r2SCAN meta-GGA gives delafossite AgRhO2 a volume of 13 Å³/atom. r2SCAN meta-GGA gives CaNi2 [I41/amd] a volume of 18 Å³/atom. r2SCAN meta-GGA predicts that ZrFeSn2 [Pmma] has a volume of 20 Å³/atom. r2SCAN meta-GGA predicts that Zn2N [Ia-3] has a volume of 13 Å³/atom. r2SCAN meta-GGA predicts that Ti9In3O2 [C2/m] has a volume of 16 Å³/atom. r2SCAN+rVV10 gives Mn2Rh2S5 [P3m1] a volume of 17 Å³/atom. r2SCAN+U predicts that Lu2NiO5 [P-1] has a volume of 12 Å³/atom. As measured, Cs2In3 (I-4m2) has a volume of 39.42 Å³/atom (diffraction). r2SCAN+rVV10 predicts that Cs2In3 [I4/mmm] has a volume of 39 Å³/atom. r2SCAN meta-GGA predicts that Fe3C-type Pt3Si has a volume of 15 Å³/atom. r2SCAN+rVV10 predicts that Ga3S7 [Pc] has a volume of 23 Å³/atom. r2SCAN meta-GGA gives Ba3V4Ag3 [C2/m] a volume of 27 Å³/atom. r2SCAN meta-GGA predicts that HfMn3Co3Ru [R-3m] has a volume of 13 Å³/atom.